Calculated properties

crystal  space group  case  functional  remark  result  measured
NaLaHf2O6  R3  -  hybrid DFT (HSE06)  -  calculated Eg 5.80 eV  -
triclinic silver dimolybdate  -  biaxially strained by +2% in the (100) plane  hybrid DFT (HSE06)  -  calculated lowest direct band-gap energy E_dir 3.513 eV; E_strain 1.400 meV/atom; avg. in-plane stress (+ = tension) 0.761 GPa  unstrained Ag2Mo2O7 (P-1): smallest direct gap = 2.71 eV (diffuse reflectance)
Hf6AlGaP  P-6  -  MS0  doubtful: it includes the strain energy of another functional's geometry  E_form -0.59 eV/atom  -
InSbTe3  Cm  -  r2SCAN+D3(BJ)  -  crystallographic density Dx 6.343 g/cm³; mean nearest-neighbor separation 2.965 Å  -
MoCo₃Si₂  P4/mmm, tetragonal  lattice fixed to that of MoRu₃Si₂  DFT (PBEsol)  -  stiffness matrix element C13 75.68 GPa; stiffness matrix element C33 197.5 GPa; stiffness matrix element C44 44.05 GPa; maximum site-projected spin moment 0.733 μB; Voigt-Reuss-Hill Poisson ratio ν_VRH 0.302; longitudinal sound velocity vl (polycrystalline) 4.995 km s⁻¹  -
LiMnPO₅  P1̄, triclinic  -  DFT (PBEsol)  -  volume 9.9 A^3/atom  -
TiMo₃W₂PtCu  Pm, monoclinic  -  DFT (r2SCAN)  -  crystallographic density Dx 13.14 g/cm³; mean nearest-neighbor separation 2.523 Å; lattice constant a 4.954 Å; unit-cell edge length b 4.937 Å; lattice constant c 4.971 Å; β angle of the conventional unit cell 90.18 deg  -
CoAg₇  Fm3̄m, cubic  -  DFT (PBEsol)  not the ground state  bulk modulus B 122 GPa  -
ScNiGa  P6̄2m, hexagonal  +1.5% [11̄00] uniaxial strain  DFT (r2SCAN)  doubtful  near-Fermi-level density of states (DOS, window half-width ≈ 0.2 eV) 0.706 states/eV per atom; E_strain 1.349 meV/atom  -
SrPdSb  P63/mmc  -  OFR2  -  calculated Eg 0.00 eV  -
Cd₃Hg₂S₅  Imm2, orthorhombic  biaxially strained by -0.75% in the (001) plane  DFT-LDA  -  calculated Eg 0.26 eV  -
NdRh₆Ge₄  P6̄m2, hexagonal  at p = 16 GPa  SG4  -  volume 14.3 A^3/atom  -